Simulation summary

Compound; Symmetry; System; Theory; Result; experiment
hexagonal Co; P6₃/mmc, #194; -; DFT-PBE; volume 11 Å³/atom; Co (Fm-3m): volume = 11.17 Å³/atom (diffraction)
tetragonal LiBS₂; I4̄2d, #122; -; DFT-PBE; net magnetic moment 0.0 μB/atom; -
K6Mn7Sb3O18; P-1; -; r2SCAN+U; formation energy -1.9 eV/atom; -
ScSeI; P3m1; -; r2SCAN+rVV10; formation energy -1.7 eV/atom; -
tetragonal Ta₂VRe; P4/mmm, #123; -; DFT-r2SCAN; net magnetic moment 0.0 μB/atom; -
monoclinic Na₂Ni₃O₆; C2/m, #12; -; r2SCAN+U; "density 4.63 g/cm³; energy above competing phases -4 meV/atom"; -
monoclinic Cs₂TlSrBr₅; C2, #5; -; DFT-r2SCAN; formation energy -1.9 eV/atom; -
monoclinic Rb₃IrBr₆; P2₁/c, #14; -; r2SCAN+rVV10; formation energy -1.3 eV/atom; -
C15 ZrCo₂; -; -; DFT-PBE; "density 8.46 g/cm³; energy above competing phases -49 meV/atom; cohesive energy 5.74 eV/atom; states at Fermi level 1.29 per eV per atom"; density = 8.46 g/cm³
Cs3LiPb4; R3m; -; r2SCAN with spin-orbit coupling; "spin splitting at the valence edge in r2SCAN 246 meV; spin splitting at the conduction edge in r2SCAN 38 meV; Rashba coefficient of the conduction edge in r2SCAN 0.61 eV Å; share of the conduction edge's spins on one axis in r2SCAN 87 %; overall share of the conduction edge's spins on one axis in r2SCAN 50 %"; -
tetragonal Cs₂CeI₄Br₂; I4/mmm, #139; -; r2SCAN+rVV10; "density 4.61 g/cm³; cohesive energy 3.34 eV/atom"; -
ZrPd2Zn; P63/mmc; -; a learned potential, on a structure that the potential relaxed and DFT didn't; "volume by a learned potential, on a structure that it relaxed and DFT didn't 16.68 Å³ per atom; formation energy by a learned potential, on a structure that it relaxed and DFT didn't -0.696 eV per atom; energy above rivals by a learned potential, on a structure that it relaxed and DFT didn't 36 meV per atom"; -
orthorhombic Ag₂S; Cmcm, #63; -; HSEsol; formation energy -0.1 eV/atom; Ag2S (β, acanthite, P21/c): formation enthalpy = -7.6 kcal/mol
monoclinic TlIn₃Te₆; Cm, #8; -; DFT-r2SCAN; "density 5.09 g/cm³; cohesive energy 2.64 eV/atom"; -
orthorhombic K₁₀Na₅Al₅H₂₆; Imm2, #44; -; DFT-r2SCAN; "density 1.67 g/cm³; energy above competing phases 25 meV/atom; cohesive energy 2.31 eV/atom; states at Fermi level 0.02 per eV per atom"; -
W3FeB3; Cmcm; -; DFT-r2SCAN; "density 14.69 g/cm³; energy above competing phases 5 meV/atom; cohesive energy 7.11 eV/atom; states at Fermi level 0.37 per eV per atom"; -
tetragonal Rb₂CrCl₄; I4/mmm, #139; -; r2SCAN+rVV10; "largest atomic moment 3.35 μB; magnetisation 0.00 T; lead of parallel spins over the best other order 0.0 meV per magnetic atom"; "ordered moment = 3.8 μB (K2NiF4 type, for Cr, 4.3 K, neutron scattering); Rb2CrCl4 (phase not stated): saturation magnetisation = 0.227 T"
LiReO4; R3m; -; DFT-PBE; theoretical least direct gap 4.41 eV; -
tetragonal RbFeCl₄; I4̄2m, #121; -; r2SCAN+rVV10; net magnetic moment 0.8 μB/atom; -
tetragonal CaBi₃O₄Br₃; I4mm, #107; -; DFT-HSE06; theoretical least direct gap 1.89 eV; -
orthorhombic LuIrGe; Pnma, #62; -; DFT-r2SCAN; net magnetic moment 0.0 μB/atom; -
BiPtTeCl; Pca21; -; r2SCAN+rVV10; "density 8.94 g/cm³; energy above competing phases 146 meV/atom; cohesive energy 3.63 eV/atom"; -
tetragonal Ru₂MoSb; I4/mmm, #139; non-spin-polarized; DFT-r2SCAN; theoretical band gap 0.0 eV; -
orthorhombic CaBi₃O₄Te₂; Cmcm, #63; -; DFT-r2SCAN; net magnetic moment 0.0 μB/atom; -